Simulation summary

formula  symmetry  case  functional  result  experimental value
brucite MgH2O2  P-3m1  +0.5% uniaxial strain along [11-20]  PBE+rVV10L  energy relative to the unstrained cell 0.040 meV/atom; uniaxial stress, positive in tension 0.733 GPa  -
Mg2SrSb2  P-3m1  +2% biaxial strain in the (0001) plane  WC  energy relative to the unstrained cell 6.396 meV/atom; mean in-plane stress, positive in tension 1.679 GPa  -
B3As2N  P3m1  -  SevenNet-l3i5 (machine-learned potential)  volume 11 Å³/atom  -
TiMgS3  R-3  -  PET-OMAD-S (machine-learned potential)  elastic constant C44 32.01 GPa; Poisson's ratio (Hill average) 0.321; longitudinal speed of sound in a polycrystal 6.291 km/s; transverse speed of sound in a polycrystal 3.230 km/s; elastic Debye temperature 405.9 K  -
NaNCO  R3m  -  LDA  calculated band gap 4.3 eV  -
delafossite RhCuO2  R-3m  +1.6% biaxial strain in the (0001) plane, other dimensions held  MACE-MPA-0+D3(BJ) (machine-learned potential)  energy relative to the unstrained cell 4.459 meV/atom; mean in-plane stress, positive in tension 3.717 GPa  -
hcp Li  -  -  PW91  calculated band gap 0.0 eV  Li (phase not stated): band gap = 0 eV (a metal, no gap)
AlSc2N3  I4/mmm  +4.5% uniaxial strain along [001]  PET-OMAD-S (machine-learned potential)  energy relative to the unstrained cell 18.00 meV/atom; uniaxial stress, positive in tension 11.58 GPa  -
HfSnC2  P-4m2  -  HSEsol  calculated smallest direct gap 1.914 eV  -
2H-SnS2  P-3m1  -1% biaxial strain in the (0001) plane  r²SCAN+D3(BJ)  hole mass (harmonic mean over directions) 0.594 m_e; energy relative to the unstrained cell 2.500 meV/atom; mean in-plane stress, positive in tension -1.730 GPa  -
Cu2MoTi  P4mm  -  r2SCAN  resistivity times mean free path, ρλ (in the basal plane) 9.973 10⁻¹⁶ Ω m²; resistivity times mean free path, ρλ (along c) 19.86 10⁻¹⁶ Ω m²  -
CuKTe  P4/nmm  -  LDA  volume 25 Å³/atom  CuKTe (P63/mmc): volume = 28.57 Å³/atom (diffraction)
rock-salt SrSe  Fm-3m  -1.6% uniaxial strain along [110]  PBEsol  bulk modulus 47 GPa  SrSe (Fm-3m): bulk modulus = 45 GPa (powder, high-pressure X-ray diffraction)
2H-SiC  P6_3mc  -  r²SCAN+rVV10  hole mass (harmonic mean over directions) 0.695 m_e  SiC (6H, P63mc): hole mass = 1 m_e (p-type, Hall measurements)
cubic BAs  F-43m  -  SCAN  mean electron effective mass 0.29 m_e  -
PdCd  P-6m2  -  r2SCAN  lowest optical phonon at the zone centre (negative if imaginary) 101.1 cm⁻¹; resistivity from phonons at 300 K (in the basal plane) 6.591 μΩ cm; resistivity from phonons at 300 K (along c) 4.556 μΩ cm; electrons' mean free path at 300 K 20.92 nm  -